Computed values

Crystal; Symmetry; Functional; Result; measured
GaHfTa2N2; P63/mmc; r2SCAN; "width of the photon-energy range with indefinite permittivity 0.00 eV; metric chroma (C*) 4; CIELAB L* 81; CIE a* 2; b* -4; minimum principal-axis plasma energy ħω_p,min 3.08 eV"; -
Os₇Mn₂C; P-6m2; r2SCAN; "inverse absorption coefficient α⁻¹ at 30.4 nm from time-dependent density functional theory 21.9 nm; inverse absorption coefficient α⁻¹ at 58.4 nm from time-dependent density functional theory 3.7 nm; TD-DFT reflectivity R at λ = 30.4 nm 1.47 %; TD-DFT reflectivity R at λ = 58.4 nm 40.2 %"; -
SnCsIF₂; Cm; G0W0 with spin-orbit coupling; calculated band gap 5.55 eV; -
Ag₂Ba₃; I4/mmm; r2SCAN; volume 39.9 Å³ per atom; -
cubic gallium(III) arsenide; -; r2SCAN; "shear modulus μ 48 GPa; Young's modulus 117 GPa"; shear modulus 46.6 GPa, Young's modulus 119 GPa (single crystal)
Be₂NaKF₆; P1; r2SCAN+rVV10; energy above the convex hull of competing phases 28 meV/atom; -
Pd₃CaP; Pm-3m; PBEsol; volume 18.5 Å³ per atom; -
Rb2MgGeCl6; R-3; a symmetry test for piezoelectricity; "magnitude of d_33 along [001] 0.0 pC/N; max. k_t² 0.0 %; maximum longitudinal piezoelectric strain coefficient 0.0 pC/N; highest longitudinal piezoelectric stress constant 0.00 C m⁻²; highest e31,f of a substrate-clamped film 0.00 C m⁻²; piezoelectric voltage coefficient g_33 along the direction of its maximum 0 mV m/N"; -
rock-salt ScAs; Fm-3m; r2SCAN; "density 4.85 g cm⁻³; energy above the convex hull of competing phases -410 meV/atom; total DOS at the Fermi energy 0.11 per eV per atom"; -
beta″-Al₃Mg; -; r2SCAN; net magnetization 0.00 μB/atom; -
TlOBr; Pmmn; HSE06; calculated band gap 1.58 eV; -
RhHg2; I4/mmm; r2SCAN; formation energy per atom 0.14 eV per atom; RhHg2 (P4/mmm): formation enthalpy -13.6 kcal/mol, or -0.197 eV/atom (vapour pressure)
sodium dimolybdate (Na₂Mo₂O₇); P2₁; r2SCAN+rVV10; volume 12.1 Å³ per atom; -
L12 scandium trialuminide; -; r2SCAN, from the optical spectrum; plasma frequency of the Drude term 5.91 eV; -
Sr₇Ge₂Te₂S₇; P3m1; HSE06; calculated band gap 1.09 eV; -
ScAgSe₂; P3m1; r2SCAN+rVV10; calculated smallest direct band-gap energy E_g,dir 1.76 eV; -